{"formula": "chalcopyrite AGS", "sg": "I4̄2d", "case": "single point on the r2SCAN geometry", "xc": "r2SCAN with independent particles and r2SCAN's gap", "remark": "at long wavelengths", "refractive index": 2.55, "birefringence": 0.0584, "experiment": "refractive index 2.4 (chalcopyrite, mid-infrared), size of the birefringence 0.053 (single crystal, negative uniaxial)"}
{"formula": "γ-Ag2WO4", "sg": "Fd-3m", "xc": "HSE06+D3", "remark": "D3 may have made this false", "lattice constant a [Å]": 9.304, "experiment": "a = 9.35 Å (powder)"}
{"formula": "NaCl-type gadolinium mononitride", "xc": "rev-vdW-DF2", "lattice constant a [Å]": 4.961, "experiment": "a = 4.97 Å (fcc)"}
{"formula": "zinc-blende CdS", "sg": "F-43m", "xc": "optB88-vdW", "bulk modulus [GPa]": 56, "experiment": "CdS (hexagonal, P63mc): bulk modulus 59 GPa (293 K, polycrystal average from single-crystal data)"}
{"formula": "aluminium tungstate", "sg": "Pbcn", "xc": "r2SCAN", "remark": "the highest of several in any direction", "LO phonon at Γ [cm⁻¹]": 1059}
{"formula": "olivine-type Cd2GeO4", "sg": "Pnma", "xc": "r2SCAN+rVV10", "computed band gap [eV]": 1.72, "experiment": "optical gap 3.15 eV (taken as an indirect transition, at an unstated temperature, from photoelectrolysis spectra)"}
{"formula": "hexagonal tungsten monocarbide", "xc": "revPBE", "elastic constant C33 [GPa]": 926, "elastic constant C44 [GPa]": 294, "elastic constant C66 [GPa]": 231, "experiment": "C33 972 GPa (single crystal), C44 328 GPa (single crystal)"}
{"formula": "K₄Si₂₃", "sg": "Pm3̄n", "xc": "PBE+D3", "longitudinal speed of sound [km/s]": 7.84, "transverse speed of sound [km/s]": 4.71, "Debye temperature [K]": 573, "experiment": "Debye temperature 577 K (type-I clathrate)"}
{"formula": "defect stannite In₂HgTe₄", "xc": "PBEsol", "static permittivity": 16.9, "experiment": "static permittivity 11.06 (defect stannite, single crystal, in the basal plane, 300 K, infrared reflectivity)"}
{"formula": "rock-salt AgCl", "sg": "Fm-3m", "xc": "optB88-vdW", "elastic constant C33 [GPa]": 68.7, "elastic constant C44 [GPa]": 5.4, "elastic constant C66 [GPa]": 5.4, "experiment": "C44 6.2 GPa (295 K)"}
{"formula": "c-elemental silicon", "xc": "AM05", "lattice constant a [Å]": 5.439, "experiment": "a = 5.43 Å (face-centred cubic)"}
{"formula": "CdTl₄I₆", "sg": "P4/mnc", "xc": "HSE06+D3", "lattice constant a [Å]": 9.001, "lattice constant c [Å]": 9.571, "experiment": "a = 9.232, c = 9.601 Å (293 K, diffraction)"}
{"formula": "Cs₅P₅Se₁₂", "sg": "P4̄", "xc": "PBE+D3", "lattice constant a [Å]": 13.812, "lattice constant c [Å]": 7.534, "experiment": "a = 13.968, c = 7.546 Å (292 K, diffraction)"}
{"formula": "FeSi-type osmium monosilicide", "xc": "PET-OMATPES (a learned potential that was trained on r2SCAN), at its own relaxed structure and not DFT's", "energy of formation [eV/atom]": -0.38, "experiment": "formation enthalpy -65.2 kJ/mol (298 K)"}
{"formula": "B1 chromium mononitride", "xc": "BEEF-vdW", "remark": "the same as without the splitting, since it is a metal in BEEF-vdW", "highest phonon at Γ with LO-TO splitting [cm⁻¹]": 519}
{"formula": "CsTmCdTe3", "sg": "Cmcm", "xc": "B3LYP", "remark": "4f levels left out", "computed least direct gap [eV]": 2.74, "experiment": "band gap 2.01 eV (orthorhombic)"}